Computed values

Q: What does r²SCAN give for cubic intermetallic CdPdNiIn (No. 216)?
A: The room-temperature resistivity is 8.2 uOhm cm.

Q: What does GGA-PBEsol give for SnGeS4 (P-42c)?
A: The C33 is 39.36 GPa, the C44 is 21.38 GPa, the ν_H is 0.311, the polycrystalline P-wave velocity is 3.305 km/s, the polycrystalline shear wave velocity is 1.731 km/s and the Debye temperature (elastic) is 197.8 K.

Q: What does HSE give for monoclinic Cs2CaZn2Se3S (No. 8) (same cell size and shape as Cs2SrZn2Se3S)?
A: The average nearest-neighbor distance is 2.779 angstrom and the average of the 10 shortest interatomic distances from the Ca site is 3.263 angstrom.

Q: What does DFT-LDA give for tetragonal intermetallic Sc3Cu2Zn (No. 123)?
A: The electronic density of states near the Fermi level (within about 0.2 eV) is 0.754 states/eV per atom.

Task: estimate the r2SCAN+D3(BJ) result for rhombohedral tin telluride (SnTe2) (No. 166).
Answer: min. optical phonon freq. at Γ (imag. as negative) 21.13 cm⁻¹

In experiments on NbIr (P4/mmm), the volume is 15.68 Å³/atom (diffraction).
Task: estimate the r²SCAN result for L10 NbIr.
Answer: cell volume per atom 15.8 Å3/atom

Task: estimate the TM result for Mg2NiAu4 (I4/mmm).
Answer: cell volume per atom 17.0 Å3/atom

Q: What does GGA-PBEsol give for tetragonal Gd2AsO2 (No. 139)?
A: The cell volume per atom is 18.2 Å3/atom.

Experimentally, ZrO2 (Pca21) has a volume of 11.28 Å³/atom (diffraction).
Task: estimate the PET-OMat-S (machine-learned potential) result for ferroelectric orthorhombic ZrO2.
Answer: cell volume per atom 11.6 Å3/atom

Task: estimate the PET-OMat-S (machine-learned potential) result for TaRhCo4 (F-43m).
Answer: min. optical phonon freq. at Γ (imag. as negative) 98.54 cm⁻¹

Task: estimate the GGA-PBEsol result for orthorhombic zirconium titanium vanadium nitride (ZrTiVN3) (No. 44).
Answer: cell volume per atom 9.9 Å3/atom

Task: estimate the GGA-PBEsol result for tetragonal intermetallic Sr2Y (No. 139).
Answer: cell volume per atom 42.5 Å3/atom

Q: What does r2SCAN+D3(BJ) give for Rb2TaF4 (Fmmm) (remark: doubtful: it includes the strain energy of another functional's geometry)?
A: The ΔE_f is -2.29 eV atom⁻¹.

Q: What does MACE-MPA-0 (machine-learned potential) give for rhombohedral SrAlGaB2O7 (No. 146) (under biaxial strain of +1.5% in the (0001) plane)?
A: The min. optical phonon freq. at Γ (imag. as negative) is 42.51 cm⁻¹.

Q: What does PET-OMat-S (machine-learned potential) give for tetragonal intermetallic Cr6MnCoSn4 (No. 107)?
A: The cell volume per atom is 14.9 Å3/atom.

Task: estimate the HSE result for monoclinic Ca2SbN3 (No. 15).
Answer: cell volume per atom 15.8 Å3/atom